Calculated properties

Compound & Symmetry & Case & Method & Remark & Formation energy [eV per atom] & experimental value \\
\hline
monoclinic HfTiW$_4$N$_2$ & P2$_1$/m, #11 & superlattice, 2/2 stacking & r2SCAN & - & -0.84 & - \\
CrB-type titanium monoboride & - & - & r2SCAN & - & -0.89 & TiB (Pnma): formation enthalpy = -167.2 kJ/mol (SHS calorimetry) \\
tetragonal BaSr$_2$Mg & P4mm, #99 & - & MACE-MPA-0 (machine-learned potential) & - & -0.02 & - \\
tetragonal CaYPd$_4$Si$_2$P$_2$ & P4mm, #99 & superlattice, 1/1 stacking & PBEsol & - & -0.99 & - \\
LiIr2Si & Fm-3m & - & HSE06 & - & -0.85 & - \\
orthorhombic CaCe$_3$Se$_4$ & Cmmm, #65 & - & PBEsol & - & -1.82 & - \\
orthorhombic LaCuHgAu & Amm2, #38 & superlattice, 1/1 stacking & PBEsol & - & -0.39 & - \\
cubic CaCuSb & F$\bar{4}$3m, #216 & - & r2SCAN & - & -0.71 & - \\
tetragonal Ba$_2$Pt$_2$InSnGe$_4$ & P4mm, #99 & superlattice, 2/2 stacking & PBEsol & - & -0.67 & - \\
monoclinic ReMoB$_2$ & P2/c, #13 & superlattice, 2/2 stacking & MACE-MPA-0 (machine-learned potential) & - & -0.33 & - \\
3R-tantalum disulfide & R3m, #160 & - & RPA@r2SCAN & - & -1.25 & TaS2 (P63/mmc): formation enthalpy = -354 kJ/mol (powder, Kubaschewski's thermochemical tables) \\
B2 PdAl & Pm$\bar{3}$m, #221 & - & RPA@r2SCAN & - & -0.90 & PdAl (phase not stated): formation enthalpy = -180 kJ/mol, or -0.95 eV/atom \\
tetragonal Ti$_2$MoRu$_4$Ag & P4/mmm, #123 & - & rSCAN & doubtful: it includes the strain energy of another functional's geometry & -0.24 & - \\
monoclinic LaTaO$_4$ (lanthanum tantalate) & P2/c, #13 & - & SevenNet-0 (machine-learned potential) & - & -3.30 & - \\
rhombohedral Ca$_4$Zn$_2$Al & R$\bar{3}$m, #166 & - & HSE06 & - & -0.13 & - \\
orthorhombic ScHf$_2$P & Cmcm, #63 & - & HSE06 & - & -0.84 & - \\